First-principles data

As measured, unstrained CdTe (F-43m) has a highest zone-centre phonon of 141 cm⁻¹ (Raman scattering).
Q: What does PW91 give for zincblende CdTe (+0.8% uniaxial strain along [001]) (remark: without LO-TO splitting)?
A: The highest-frequency Γ mode without LO–TO splitting is 145 cm⁻¹.

Q: What does MACE-MPA-0 (machine-learned potential) give for Cu2SiO4 (I41/amd) (+1.5% uniaxial strain along [001]) (remark: doubtful: it relaxed to a cell whose proportions differ from the given one's by over 8%)?
A: The E_strained − E_unstrained is 0.210 meV/atom and the uniaxial stress (+ tensile, − compressive) is 0.370 GPa.

Q: What does DFT (PBEsol) give for InCl (Cmcm, orthorhombic) (-1.2% uniaxial strain along [010])?
A: The E_strained − E_unstrained is 0.324 meV/atom and the uniaxial stress (+ tensile, − compressive) is -0.271 GPa.

Q: What does HSE06@PBE give for In₂Ga₃AsN₄ (P1, triclinic) (+0.8% uniaxial strain along [001])?
A: The computed Eg (direct) is 1.120 eV.

Q: What does DFT (PBEsol) give for Cd₃ZnS₄ (P-43m, cubic) (-1% biaxial strain in the (001) plane) (remark: without LO-TO splitting)?
A: The highest-frequency Γ mode without LO–TO splitting is 301 cm⁻¹.

Q: What does DFT (PBE) give for Pb₃HfTi₂O₉ (P4mm, tetragonal)?
A: The cell volume per atom is 14.3 A^3/atom.

Task: estimate the DFT-LDA result for Tl4AgAlH8 (Cmmm).
Answer: ΔEf 0.27 eV atom⁻¹

Task: estimate the DFT (PBEsol) result for Ba₂PbSnO₆ (Fm-3m, cubic).
Answer: cell volume per atom 14.9 A^3/atom

Experimentally, unstrained H4NF (solid, P63mc) has a refractive index of 1.315 (at 589 nm, hexagonal).
Q: What does DFT (PBEsol) give for H₄NF Ih (+1% biaxial strain in the (0001) plane)?
A: The average high-frequency dielectric constant is 1.827, the n_avg (long-wavelength limit, mean over directions) is 1.352 and the birefringence n∥ − n⊥ relative to the optic axis is 0.000.

Task: estimate the rigid-ion Morse (force field) result for MgZnO₂ (R-3m, rhombohedral).
Answer: total energy with respect to the Pmmn structure -0.71 meV/atom

Task: estimate the r2SCAN meta-GGA result for a sheet of VReS4.
Answer: CBM depth below vacuum 4.61 eV

Experiment gives unstrained KF (rocksalt, Fm-3m) a band gap of 10.7 eV.
Q: What does GW (G0W0@LDA) give for rocksalt KF (-2% uniaxial strain along [001])?
A: The computed Eg (direct) is 10.24 eV.

Q: What does PBE+D3(BJ) give for Ag₃CuIn₈ (C222, orthorhombic) (-1.6% uniaxial strain along [100])?
A: The density of states N(E) averaged over approximately EF ± 0.4 eV is 0.368 states/eV per atom.

Task: estimate the DFT (PBE) result for Cu2HgSnS4 (Pmn21).
Answer: ΔEf -0.30 eV atom⁻¹

As measured, unstrained CdO (Fm-3m) has a smallest direct gap of 2.28 eV.
Q: What does PBEsol0 give for zincblende CdO (-0.75% biaxial strain in the (001) plane)?
A: The computed Eg (direct) is 1.571 eV.

Q: What does PBE+D3(BJ) give for Mo₂Se₃Te (P3m1, trigonal) (+2.4% biaxial strain in the (0001) plane)?
A: The a-axis length is 3.411 Å, the lattice constant c is 12.83 Å, the mass per unit volume is 7.143 g/cc, the nearest-neighbor distance averaged over all atoms is 2.579 Å, the distance from tellurium to the closest atom in its first coordination shell is 2.713 Å and the largest Te–ligand distance in the first coordination shell is 2.713 Å.

Q: What does MACE-MPA-0 (machine-learned potential) give for Al₄P₃As (R3m, rhombohedral) (remark: without LO-TO splitting)?
A: The highest-frequency Γ mode without LO–TO splitting is 446 cm⁻¹.

Task: estimate the PET-OMAD-S+D3(BJ) (machine-learned potential) result for AuAlCl₄ (C2/m, monoclinic) (remark: without LO-TO splitting).
Answer: highest-frequency Γ mode without LO–TO splitting 399 cm⁻¹

Task: estimate the DFT (PBE) result for V₂Mn₃Ga₆ (Pmmn, orthorhombic).
Answer: ΔEf -0.08 eV atom⁻¹

Task: estimate the MACE-MPA-0 (machine-learned potential) result for In₂Ga₂SSe₃ (P3m1, trigonal) (remark: doubtful: it includes the strain energy of another functional's geometry).
Answer: ΔEf -0.53 eV atom⁻¹

Task: estimate the DFT (PBEsol) result for HfZrO₄ (P-4m2, tetragonal) (at 3 GPa).
Answer: cell volume per atom 10.8 A^3/atom

Task: estimate the DFT (PBE) result for ZrTiN2O (Cc) (-3% biaxial strain in the (001) plane, other dimensions held).
Answer: computed Eg (direct) 1.886 eV

Task: estimate the DFT (PBEsol) result for RuNiAl₄ (R-3m, rhombohedral) (+1% biaxial strain in the (10-10) plane).
Answer: lattice constant c 20.30 Å, mass per unit volume 4.672 g/cc, nearest-neighbor distance averaged over all atoms 2.466 Å, distance from ruthenium to the closest atom in its first coordination shell 2.490 Å, largest Ru–ligand distance in the first coordination shell 2.564 Å and (10-10) out-of-plane strain -1.055 %

Task: estimate the DFT (PBEsol) result for Al₂TaNbO₈ (Cm, monoclinic) (+3.6% biaxial strain in the (001) plane).
Answer: E_strained − E_unstrained 33.68 meV/atom and mean in-plane stress (negative in compression) 11.80 GPa